DFT results

HfMoSi (Pnma), Al on the Si site, 25% Al-doped by MS2 => density of states within about 0.4 eV of the Fermi level 0.339 states/eV per atom
Au₂Cu₃ (C2/m) by GGA-PBEsol => energy of formation -0.02 eV/atom
AsCeGaNi₂ (I4mm), neutral missing Ce atom, 25-atom supercell, referenced to the pure elements by GGA-PBEsol => defect formation energy 4.14 eV
ordered Mg₀.₄Cd₀.₆O (C2/m), neutral missing O atom (next to 2 Cd and 4 Mg), 30-atom supercell, referenced to the pure elements by DFT-LDA (remark: doubtful: it includes the strain energy of another functional's geometry) => defect formation energy 4.50 eV
magnesium tin nitride (MgSnN₂) (P3m1), neutral missing Mg atom, biaxially strained by -2% in the (0001) plane, cell of 36 atoms by GGA-PBE => net spin moment of the cell 2.074 μB, largest spin moment on one atom 0.378 μB
lithium metagallate (LiGaO₂) (P4/mmm), (110) facet, slab thickness = 8.5 Å by HSE06@PBE => computed band gap 2.21 eV; vs expt.: bulk LiGaO2 (Pna21): band gap = 5.6 eV (powder, optical band gap)
WSiC2 (P63mc), Nb substituting for W, 1 in 8 by GGA-PBE => substitution energy -0.74 eV
GeN₄SiSn (P2₁/m) by PET-OMat-S (machine-learned potential) => energy of formation -0.28 eV/atom
B₃GaPSb₃ (R3m) by GGA-PBEsol => highest zone-centre vibration of the computed cell 590.5 cm⁻¹, energy of mixing from GaB3P4 and GaB3Sb4 in the P-43m structure 70.22 meV/atom
GST-124 (GeSb₂Te₄) (R3m), two-dimensional (2D) nanosheet, 2 ML by HSE (remark: doubtful: the gap is so narrow that the bands may be crossed or inverted) => computed smallest direct gap 0.154 eV
chalcopyrite CuInSe2 (I-42d), (110) surface, 8.3 Å film by PET-OMAD-S (machine-learned potential) => surface energy 0.37 J/m2
LiZnN (F-43m) by GGA-PBE => lattice constant a 4.926 Å; vs expt.: a = 4.877 Å (C1_b, ordered)
ordered Sn₀.₅Ge₀.₅O₂(010) surface (P2₁2₁2), slab thickness = 10.2 Å by GGA-PBE => surface energy 1.07 J/m2
ordered Si₀.₅Ge₀.₅ (Cm), neutral missing Si atom (site 6 of 6), 36-atom supercell by GGA-PBEsol => mean outward shift of the defect site's first shell of neighbours -0.368 Å, largest shift of a host atom 0.438 Å
gallium mononitride (GaN), (10-10) facet, slab thickness = 11.2 Å by HSE06@PBE => computed band gap 2.62 eV; vs expt.: bulk GaN (hexagonal, P63mc): band gap = 3.36 eV (300 K)
chalcopyrite copper thiogallate(110) surface, slab thickness = 9.4 Å by GGA-PBE (remark: doubtful: it includes the strain energy of another functional's geometry) => surface energy 0.42 J/m2
ordered PbSe₀.₅Te₀.₅(11-20) surface (R-3m), slab thickness = 4.4 Å by HSE03 => computed band gap 1.67 eV; vs expt.: bulk PbSe0.5Te0.5 (alloy, Fm-3m): band gap = 0.3 eV (300 K, optical gap)
tetragonal strontium hafnium oxide(100) surface, slab thickness = 5.7 Å by GGA-PBE => electron affinity 0.89 eV
MgO₄SiZn (I2₁2₁2₁), In on the Zn site, 1/4 substitution by GGA-PBEsol (remark: doubtful: the k-mesh, or the interpolation on it, may be too coarse) => net spin moment of the cell 0.407 μB, largest spin moment on one atom 0.121 μB
beta-gallium sesquioxide(001) surface (C2/m), slab thickness = 11.3 Å by r²SCAN => surface energy 1.32 J/m2
ordered Mg₀.₅Zn₀.₅O(010) surface (Cm), slab thickness = 6.5 Å by GGA-PBEsol => ionization energy 5.73 eV
NaLiO4 (P2/m), (110) surface, 5.1 Å film by GGA-PBEsol => mean distance to the nearest neighbour 1.624 Å, distance between the film's outermost nuclei 3.371 Å, shortest distance between two atoms 1.343 Å
AlN₃Sc₂(001) surface (Immm), slab thickness = 4.6 Å by GGA-PBEsol => surface energy 3.16 J/m2
Al₂AsGaP₂ (P3m1) by r²SCAN => volume 21.2 Å³/atom